Computed values

## Zr2LaKO6 (No. 25)
MACE-MPA-0+D3(BJ) (machine-learned potential) results
compression modulus: 142 GPa

## GaAl3O6 (R3)
PBE results
calculated bandgap: 4.80 eV
lab value: GaAl3O6 (alloy, R-3c): band gap = 7.88 eV (film, XPS energy-loss onset)

## Cu6TaVSe8 (P-4m2), -2% biaxial strain in the (001) plane
PBEsol results
average volume per atom: 20.8 Å^3/atom

## TiSnSe4 (Imma)
MS2 results
density of states within about 0.4 eV of the Fermi energy: 0.243 states/eV per atom

## zinc blende aluminum antimonide
PBE+D3(BJ) results
average volume per atom: 29.0 Å^3/atom
lab value: volume = 28.86 Å³/atom (diffraction)

## aluminium niobate (No. 65), +3% uniaxial strain along [001], other dimensions held
GW (G0W0@PBE) results
calculated bandgap: 3.12 eV

## RuSbAs (No. 31)
mBJ results
remark: doubtful: the gap is so narrow that the bands may be inverted
CBM effective mass: 0.77 m_0

## TiZr2HfO8 (No. 65), -2% biaxial strain in the (001) plane
PET-MAD-S 1.6 (machine-learned potential) results
ΔE vs. the undeformed cell: 11.25 meV per atom
mean in-plane stress (negative in compression): -7.613 GPa